{"compound": "MoP2", "space_group": "Cmc21", "system": "-1.5% uniaxial strain along [100], other dimensions held", "method": "PBEsol", "lowest optical phonon at the zone centre (negative if imaginary) [cm⁻¹]": 218.3}
{"compound": "O5Ta2", "space_group": "C2/m, No. 12", "system": "(100) biaxial strain, ε_∥ = +2%, ε_⊥ = 0", "experiment": "unstrained O5Ta2 (phase not stated): band gap 4.2 eV (300 K)", "method": "HISS+SOC", "calculated band gap [eV]": 5.39}
{"compound": "CuS2Sc", "space_group": "R-3m, No. 166", "method": "r2SCAN", "static permittivity": 12.0}
{"compound": "RbNaZn2Sb2", "space_group": "P-3m1", "method": "PBEsol", "volume [Å³ per atom]": 28.6}
{"compound": "BiTe", "space_group": "Fm-3m", "system": "on the lattice of InTe", "experiment": "BiTe (P-3m1): highest zone-centre phonon 128 cm⁻¹ (film, Raman at room temperature)", "method": "PET-OMAD-S (machine-learned potential)", "remark": "without LO-TO splitting", "top optical phonon [cm⁻¹]": 145}
{"compound": "AgSbSn", "space_group": "F-43m, No. 216", "method": "PET-OMat-S (machine-learned potential)", "lowest optical phonon at the zone centre (negative if imaginary) [cm⁻¹]": 41.04}
{"compound": "TiRhNiAl", "space_group": "F-43m", "method": "r2SCAN+rVV10", "density of states within about 0.2 eV of the Fermi level [states/eV per atom]": 0.811, "mean Fermi velocity [10⁵ m/s]": 2.973}
{"compound": "Cs2ZnTiTe4", "space_group": "I-42m", "method": "HSE06", "density [g/cm³]": 4.842, "mean distance to the nearest neighbour [Å]": 2.867, "lattice constant a [Å]": 9.298, "lattice constant c [Å]": 7.056, "mean distance from the Ti site to its 4 nearest neighbours [Å]": 2.631}
{"compound": "AlAs3Ga2", "space_group": "P3m1, No. 156", "method": "r2SCAN", "lowest optical phonon at the zone centre (negative if imaginary) [cm⁻¹]": 60.20, "mean lattice thermal conductivity at 300 K [W/(m K)]": 38.57, "lattice thermal conductivity across the c axis at 300 K [W/(m K)]": 42.07, "lattice thermal conductivity along the c axis at 300 K [W/(m K)]": 31.58, "mean lattice thermal conductivity at 300 K with a single isotope of each element [W/(m K)]": 39.26}
{"compound": "CdInRh2", "space_group": "Fm-3m, No. 225", "method": "HSE06", "density of states within about 0.2 eV of the Fermi level [states/eV per atom]": 0.291, "mean Fermi velocity [10⁵ m/s]": 7.600}
{"compound": "CPbSi6", "space_group": "P3m1, No. 156", "method": "PET-OMat-S (machine-learned potential)", "volume [Å³ per atom]": 18.9}
{"compound": "AuGaSTe", "space_group": "Cc, No. 9", "method": "HSE06", "volume [Å³ per atom]": 26.9}
{"compound": "BaPtAs2", "space_group": "Cmcm", "experiment": "a = 4.66, b = 17.119, c = 4.608 Å (X-ray diffraction, on the paper's own axes)", "method": "r2SCAN", "density [g/cm³]": 8.518, "mean distance to the nearest neighbour [Å]": 2.768, "lattice constant a [Å]": 4.691, "lattice constant b [Å]": 17.18, "lattice constant c [Å]": 4.667, "mean distance from the Pt site to its 5 nearest neighbours [Å]": 2.567}
{"compound": "FeHfInIr", "space_group": "F-43m, No. 216", "system": "-1.2% isotropic strain within the (110) plane", "method": "PET-MAD-S 1.6 (machine-learned potential)", "remark": "without LO-TO splitting", "top optical phonon [cm⁻¹]": 225}
{"compound": "TiIrPtFe", "space_group": "Pmmm", "method": "optB88-vdW", "volume [Å³ per atom]": 14.2}
{"compound": "C2CaN2Se2", "space_group": "C2/c, No. 15", "system": "under uniaxial strain of +3.6% in the [010] direction, other dimensions fixed", "method": "r2SCAN0", "calculated band gap [eV]": 5.07}
{"compound": "Ti6MoWCo4", "space_group": "I4/mmm", "method": "optB88-vdW", "energy of formation [eV per atom]": -0.31}
{"compound": "FeSi-type RuSi", "space_group": "P213", "experiment": "a = 4.703 Å (FeSi type), density 8.3 g/cm³ (cubic, T^4)", "method": "HSE06", "lattice constant a [Å]": 4.684, "density [g/cm³]": 8.350, "mean distance to the nearest neighbour [Å]": 2.362, "shortest distance from Ru to its first shell of neighbours [Å]": 2.362, "longest distance from Ru to its first shell of neighbours [Å]": 2.869}
{"compound": "AgAl3PtRu", "space_group": "Amm2, No. 38", "system": "constrained to the RuPtCuAl3 lattice", "method": "HISS+SOC", "density of states within about 0.2 eV of the Fermi level [states/eV per atom]": 0.319}
{"compound": "BaCuInZn", "space_group": "R3m, No. 160", "system": "constrained to the BaPtZnIn lattice", "method": "HSE06", "density of states within about 0.2 eV of the Fermi level [states/eV per atom]": 0.598, "mean Fermi velocity [10⁵ m/s]": 4.709}
{"compound": "ordered Mg0.6Zn0.4Se", "space_group": "C2/m, No. 12", "method": "MS0", "energy of formation [eV per atom]": -0.92}
{"compound": "ordered PbHg0.5Zn0.5S2", "space_group": "P3m1, No. 156", "method": "HISS", "calculated smallest direct gap [eV]": 1.857, "hole mass (harmonic mean over directions) [m_e]": 0.393}
{"compound": "Ag2LaMg", "space_group": "R-3m, No. 166", "method": "LDA", "volume [Å³ per atom]": 22.4}
{"compound": "NaRhSe2", "space_group": "P-3m1, No. 164", "method": "PBEsol", "remark": "doubtful: two programs disagree under PBEsol", "lowest optical phonon at the zone centre (negative if imaginary) [cm⁻¹]": 132.1}